Simulation summary

| compound | space group | case | functional | remark | result | lab value |
|---|---|---|---|---|---|---|
| ZnHgHf2O6 | R32 | 1 + 1 superlattice | DFT-PBEsol | - | harmonic average of the effective mass of holes over crystal directions 1.381 m0 | - |
| BrCaCl | P2_12_12 | (2,2) superlattice | DFT-PBEsol | doubtful | harmonic average of the effective mass of holes over crystal directions 1.157 m0 | - |
| Cd2MgZnSeTe3 | Pm | 1 + 1 superlattice | GLLB-SC | - | harmonic average of the effective mass of holes over crystal directions 0.287 m0 | - |
| InN2Sc | P3m1 | (1,1) superlattice | DFT-r2SCAN | doubtful | harmonic average of the effective mass of holes over crystal directions 0.602 m0 | - |
| CuLiO6Ta2 | R32 | (1,1) superlattice | DFT-PBEsol | doubtful | harmonic average of the effective mass of holes over crystal directions 3.252 m0 | - |
| AlGaN2 | P-4m2 | (4,4) superlattice | PBEsol+D3(BJ) | - | harmonic average of the effective mass of holes over crystal directions 0.719 m0 | - |
| Mg3P2 | Pn-3m | - | DFT-PBE | - | harmonic average of the effective mass of holes over crystal directions 0.617 m0 | - |
| SSeZn2 | P3m1 | (2,2) superlattice | DFT (LDA) | - | harmonic average of the effective mass of holes over crystal directions 0.309 m0 | - |
| AlGaO6Sc2 | R3 | - | DFT-PBE | doubtful | harmonic average of the effective mass of holes over crystal directions 1.325 m0 | - |
| NbO8TaY2 | P2 | (1,1) superlattice | RPBE | - | harmonic average of the effective mass of holes over crystal directions 1.832 m0 | - |
| cubic AlLaO3 | Pm-3m | - | DFT-r2SCAN | doubtful | harmonic average of the effective mass of holes over crystal directions 0.913 m0 | - |
| Sc4AlGaN6 | P4/mmm | 1 + 1 superlattice | DFT-PBEsol | doubtful: the gap is so narrow that the bands may be inverted | harmonic average of the effective mass of holes over crystal directions 0.333 m0 | - |
| CeHfO4 | P4/nmm | (2,2) superlattice | DFT-PBEsol | - | harmonic average of the effective mass of holes over crystal directions 0.884 m0 | - |
| O3W | Pm-3m | - | DFT-PBE | doubtful | harmonic average of the effective mass of holes over crystal directions 1.732 m0 | - |
| S3Sn2Te | C2 | - | GLLB-SC | doubtful | harmonic average of the effective mass of holes over crystal directions 0.751 m0 | - |
| AlB2GaP4 | P3m1 | (1,1) superlattice | WC | doubtful: the gap is so narrow that the bands may be inverted | harmonic average of the effective mass of holes over crystal directions 0.351 m0 | - |
| Al3AsPSb | Pmm2 | (1,1) superlattice | DFT (LDA) | - | harmonic average of the effective mass of holes over crystal directions 0.314 m0 | - |
| Br3Cl3K2Se | R-3m | (2,2) superlattice | SCAN | doubtful | harmonic average of the effective mass of holes over crystal directions 1.452 m0 | - |
| defect chalcopyrite CdGa2S4 | I-4 | - | DFT-PBE | - | harmonic average of the effective mass of holes over crystal directions 0.521 m0 | hole mass = 0.59 m_e (single crystal, 10 K, analysis of measured exciton spectra) |
| CdMg2Te4Zn | P-4m2 | (3,3) superlattice | DFT-PBEsol | - | harmonic average of the effective mass of holes over crystal directions 0.303 m0 | - |
| Cd3SSe2TeZn | Pm | (2,2) superlattice | DFT-PBEsol | doubtful: the cells may differ in a second way, such as a distortion that only some of them made, so their differences needn't come from the stated change | harmonic average of the effective mass of holes over crystal directions 0.199 m0 | - |
| BrClCsISn | Pmmm | (1,1) superlattice | DFT-r2SCAN | - | harmonic average of the effective mass of holes over crystal directions 0.360 m0 | - |
| AlInN6Sc4 | Pmmn | (2,2) superlattice | DFT-PBE | - | harmonic average of the effective mass of holes over crystal directions 0.479 m0 | - |
| Al2AsP | R3m | - | WC | - | harmonic average of the effective mass of holes over crystal directions 0.278 m0; arithmetic mean of the Voigt and Reuss shear moduli 42.26 GPa; isotropic Young's modulus in the Voigt–Reuss–Hill (VRH) scheme 107.2 GPa; second-order elastic constant C11 141.9 GPa; second-order elastic constant C12 49.43 GPa; second-order elastic constant C13 40.49 GPa | - |